DFT results

rock-salt RbCl (Fm-3m), (001) surface, 13.4 Å film; MS2; valence band maximum below the vacuum level 6.20 eV
HfSn$_{3}$O$_{8}$ (No. 10); DFT (LDA) (remark: doubtful: it includes the strain energy of another functional's geometry); ΔE$_{f}$ -2.48 eV per atom
InS, P substituting for S in a sheet, 5.56% P; DFT-PBEsol (remark: doubtful); total spin moment m$_{s}$ of the cell 1 μB
LiInSnO4 (Pmc21), neutral Li vacancy, 28-atom cell, from the pure elements; DFT (LDA) (remark: doubtful: it includes the strain energy of another functional's geometry); formation enthalpy 5.25 eV
InGaAl2As2Sb2 (Pm), S substituting for Sb (next to 2 Al, 1 Ga and 1 In), under +1.2% of biaxial strain in the (001) plane (on the ordered crystal's own axes), 12.5% S; DFT-PBE; cell parameter a 7.405 Å; b-axis lattice constant 4.358 Å; c-axis length 7.550 Å; average nearest-neighbor distance at the 4-coordinate dopant site 2.610 Å; ΔV$_{atom}$/V$_{atom}$ -0.658 %
MgC$_{2}$ (No. 139), (001) slab, 8.4 Å film; DFT-PBEsol; electron affinity (EA) 4.40 eV
SnGeSi8 (R3m), neutral Cu interstitial, 30-atom cell, from the pure elements; DFT-PBE; formation enthalpy 1.36 eV
Zr$_{3}$Ta$_{3}$Al$_{2}$C$_{4}$ (No. 164); DFT-PBE (remark: doubtful: it includes the strain energy of another functional's geometry); ΔE$_{f}$ -0.75 eV per atom
Zr$_{2}$N$_{2}$ClBr (No. 160); PET-OMat-S+D3(BJ) (machine-learned potential); lowest zone-center optical phonon frequency (negative if imaginary) 94.77 1/cm
Si$_{3}$CGe$_{2}$ (No. 156), (11-20) slab, 7.3 Å film; DFT-PBE; E$_{vac}$ − E$_{F}$ 4.64 eV
Ga$_{3}$P$_{2}$As (No. 119), (100) slab, 7.8 Å film; DFT (LDA) (remark: doubtful: it includes the strain energy of another functional's geometry); surface energy σ 0.91 J/m^2
TiPt$_{8}$ (No. 139), neutral Pt vacancy (next to 11 Pt and 1 Ti), 27-atom cell; DFT-PBE; electronic density of states near the Fermi level (within about 0.4 eV) 0.864 states/eV per atom
HfMo$_{2}$ (No. 227), substitutional Sc impurity at the Hf site, 12.5% Sc; DFT (r2SCAN); cell parameter a 7.548 Å; average nearest-neighbor distance at the 16-coordinate dopant site 3.168 Å; ΔV$_{atom}$/V$_{atom}$ -0.018 %
Cu2O (Pn-3m), (111) surface, 7.4 Å film; DFT-PBEsol; valence band maximum below the vacuum level 4.91 eV; vs observed: ionisation energy = 5.54 eV (cuprite, simple cubic, (111) face, 300 K, photoemission with 6 eV laser light)
L10 PdNi, (110) slab, 7.5 Å film; r²SCAN+rVV10; net spin moment 0.62 μB per atom
wurtzite ZnSe; DFT (r2SCAN); ΔE$_{f}$ -0.84 eV per atom; vs observed: ZnSe (F-43m): formation enthalpy = -163 kJ/mol (298 K)